| crystal | space group | case | measured | method | volume per atom [Å³ per atom] |
|---|---|---|---|---|---|
| ferroelectric orthorhombic HfO2 | - | -2% biaxial strain parallel to (001) | unstrained HfO2 (P21/c): volume 11.53 Å³/atom (diffraction) | DFT-PBE | 10.9 |
| MgCdNF | P3m1 | at a pressure of 6 GPa | - | rSCAN | 14.2 |